First-principles data

scheelite lanthanum niobate by HSE06@PBE => computed maximum gap around the Fermi energy 6.161 eV, computed highest occupied to lowest unoccupied eigenvalue gap 6.161 eV; vs experiment: LaNbO4 (monoclinic fergusonite, C2/c): band gap 4.35 eV (powder, UV-vis diffuse reflectance)
Cs2Pb2Br5Cl (space group I4/mmm) by PET-MAD-S 1.6+D3(BJ) (machine-learned potential) (remark: doubtful: the cell and its end members may not have kept one structure) => enthalpy of mixing ΔH_mix from the Pm-3m end members CsPbBr3 and CsPbCl3 0.866 meV atom⁻¹
SbBiSeTe2 (space group R3m, #160), 2D form, 3-layer slab by PBE+D3(BJ) => cleaving energy 0.45 J m⁻²
PtSiSe2TeS (space group Cm, #8), 2D form, 1-layer-thick film by rev-vdW-DF2 (remark: doubtful) => ionization potential (IP) 5.81 eV
chalcopyrite silver thiogallate(110) (space group I-42d, #122), 8.2 Å slab by HSE06@PBE => ionization potential (IP) 6.80 eV
W2GeSi3 (space group Cmmm, #65), Mo-for-W substitution (next to 10 Si), sublattice concentration 1/8 by GGA-PBE => density of electronic states g(E) within roughly 0.4 eV on either side of the Fermi level 0.167 states/eV per atom
lithium cuprate(010) (space group Immm, #71), 3.7 Å slab by GGA-PBEsol => computed energy gap 0.00 eV
CoNi2Si6 (space group I4/mmm, #139) by GGA-PBEsol => density of electronic states g(E) within roughly 0.2 eV on either side of the Fermi level 0.151 states/eV per atom
Re3Ni, slab model of the (0001) surface, approximately 9 Å thick, with Pt on the outermost Ni sites by MS2 => work function 5.50 eV
FeSi-type PtAl(001), 9.7 Å slab by r²SCAN => surface formation energy 1.55 J m⁻²
Na2TaNbO6 (space group R3, #146) by MACE-MPA-0+D3(BJ) (machine-learned potential) => bulk elastic modulus 126 GPa
Sr2Pb2As3Cl3 (space group Cm) by GGA-PBE => mean nearest-neighbour (NN) distance of arsenic for a coordination number of 6 3.037 Å
HfZrBr4Cl4 (space group P2, #3) by PBE+D3(BJ) => enthalpy of mixing ΔH_mix from the P2 end members HfZrCl8 and HfZrBr8 0.296 meV atom⁻¹
AlBN2 (space group P3m1), neutral N vacancy (next to 1 B), under -1% of biaxial strain in the (0001) plane, 36-atom cell by GGA-PBEsol => largest atomic shift in the host crystal 0.165 Å
Mg2Cd3Te5 (space group Cm, #8), Li-for-Mg substitution (site 2 of 2), sublattice concentration 1/6 by DFT-LDA => computed maximum gap around the Fermi energy 0.934 eV, computed highest occupied to lowest unoccupied eigenvalue gap 0.000 eV; vs experiment: Cd0.6Mg0.4Te (alloy, F-43m): band gap 2.35 eV (film, 5 K)
C54 TiSi2 (space group Fddd) by PET-OMat-S (machine-learned potential) => cell volume per atom 14.1 Å³/atom; vs experiment: volume 14.14 Å³/atom (diffraction)
niobium diselenide (space group P6_3/mmc, #194), 2D form, 1-layer-thick film by r²SCAN => work function 5.64 eV; vs experiment: NbSe2 (P63/mmc): work function 5.9 eV
lithium magnesium nitride(001) (space group Pnma, #62), 7.5 Å slab by GGA-PBEsol => surface formation energy 1.90 J m⁻²
TaNb3O10 (space group Pm) by SevenNet-0 (machine-learned potential) => ΔE_f -2.60 eV/atom
orthorhombic copper germanium selenide(100), 6.0 Å slab by GGA-PBEsol => average nearest-neighbour interatomic distance 2.347 Å, film thickness (nucleus to nucleus) 4.481 Å, shortest interatomic contact 2.321 Å
Re3MoO12 (space group P4/mmm, #123) by GGA-PBEsol => density of electronic states g(E) within roughly 0.4 eV on either side of the Fermi level 0.184 states/eV per atom
FeCoSi4 (space group R-3m, #166) by MACE-MPA-0 (machine-learned potential) => bulk elastic modulus 163 GPa
SnMoS4 (space group Pmmn) by PBE+D3(BJ) => cell parameter a 3.344 Å, lattice parameter b 11.50 Å, cell length c 6.228 Å
AlAs, (110) film, about 12 Å thick by DFT-LDA => ionization potential (IP) 5.52 eV